Calculated properties

r2SCAN+U+rVV10 run on Au₃FeCl₆ (R3̄, rhombohedral) finished: volume = 23.0 A^3/atom
r2SCAN+rVV10 run on CsSnS3 (P-1) finished: volume = 30.2 A^3/atom
DFT (PBE) run on NbCsCl₆ (R3̄, rhombohedral) finished: volume = 33.7 A^3/atom
DFT (r2SCAN) run on Mn₂Ti (R3̄m, rhombohedral) finished: volume = 13.8 A^3/atom; vs experimental value: Mn2Ti (P63/mmc): volume = 13.27 Å³/atom (diffraction)
DFT (r2SCAN) run on RbSrBr3 (Pnma) finished: volume = 38.8 A^3/atom
r2SCAN+rVV10 run on PbF4 (P4/nbm) finished: volume = 12.8 A^3/atom; vs experimental value: PbF4 (I4/mmm): volume = 14.48 Å³/atom (diffraction)
DFT (r2SCAN) run on Bi₂NdLi₃ (P3̄m1, trigonal) finished: volume = 23.7 A^3/atom; vs experimental value: volume = 23.26 Å³/atom (200 K, diffraction)
r2SCAN+U run on Mn₄KNCl₆ (Pma2, orthorhombic) finished: volume = 24.5 A^3/atom